How well do first-principles methods describe (NH4)2Pd(C2O4)2·2H2O (P21/c)?

Volume. Calculations give 9 Å³/atom with r2SCAN+rVV10. Experiment gives 9.69 Å³/atom (298 K, diffraction).